crystal, symmetry, system, method, remark, volume per atom [Å³ per atom], experimental value
PtNi3, No. 225, -, DFT-LDA, doubtful, 11.3, -
ZnMgTe2, No. 156, -, DFT (PBEsol), -, 30.6, -
GaIn3N3As, No. 6, -3.6% uniaxial strain parallel to [100], r2SCAN meta-GGA, -, 16.9, -
V2TaCN2, No. 38, under biaxial strain of -1.6% in the (001) plane, r2SCAN meta-GGA, -, 9.3, -
AlGaMg3O6, No. 160, +1.5% uniaxial strain parallel to [0001], MACE-MPA-0 (machine-learned potential), -, 11.4, -
Mn2NiZnAl4, Pmmm, -, SevenNet-0 (machine-learned potential), -, 13.5, -
titanium monosilicide, No. 65, +2% uniaxial strain parallel to [010], DFT (PBE), -, 14.8, -
K2Co3ZrF12, R-3m, -, PBE+U, -, 17.3, -
SrGe2O5, No. 2, -, SevenNet-0 (machine-learned potential), -, 12.5, -
Sn2ZnO3, P4/nmm, -, rev-vdW-DF2, -, 17.3, -
Ni4CoSi10, No. 71, +3% uniaxial strain parallel to [001], MACE-MPA-0 (machine-learned potential), -, 13.5, -
calcium carbonate, No. 62, under biaxial strain of +2.4% in the (001) plane, DFT (PBE), -, 13.1, unstrained CaCO3 (Pnma): volume = 11.35 Å³/atom (diffraction)
GaSc5N6, Amm2, -, DFT (PBEsol), -, 12.8, -
VW2Ti2N5, No. 107, -, RPBE, -, 9.9, -
CdI2-type magnesium diiodide, No. 164, -, PBE+D4, -, 33.7, "volume = 34.18 Å³/atom (150 K, diffraction)"
zinc-blende indium monophosphide, -, under biaxial strain of +1.2% in the (110) plane, Vashishta (force field), -, 25.6, unstrained InP (F-43m): volume = 25.41 Å³/atom (diffraction)
spinel tritin tetranitride, No. 227, -, PET-OMat-S (machine-learned potential), -, 13.6, -
Re2MoO9, P-3m1, -, AM05, -, 13.4, -
Zn4SSe3, No. 25, 2 GPa, rev-vdW-DF2, -, 19.6, -
ZnPtY2, No. 123, under biaxial strain of +0.5% in the (001) plane, DFT (PBEsol), -, 21.3, -
elemental tin, No. 225, -1.2% uniaxial strain parallel to [111], DFT (PBEsol), "doubtful: the k-mesh, or the interpolation on it, may be too coarse", 26.7, "unstrained Sn (I41/amd): volume = 27.06 Å³/atom (298 K, diffraction)"
ZnCuLi6, No. 187, -, PET-OMAD-S (machine-learned potential), -, 15.6, -
In2Cu2SSe3, No. 5, under biaxial strain of +4.5% in the (100) plane, PET-MAD-S 1.6 (machine-learned potential), -, 24.2, -
In8P3As5, No. 6, under biaxial strain of -2% in the (001) plane, GFN1-xTB (tight binding), -, 26.9, -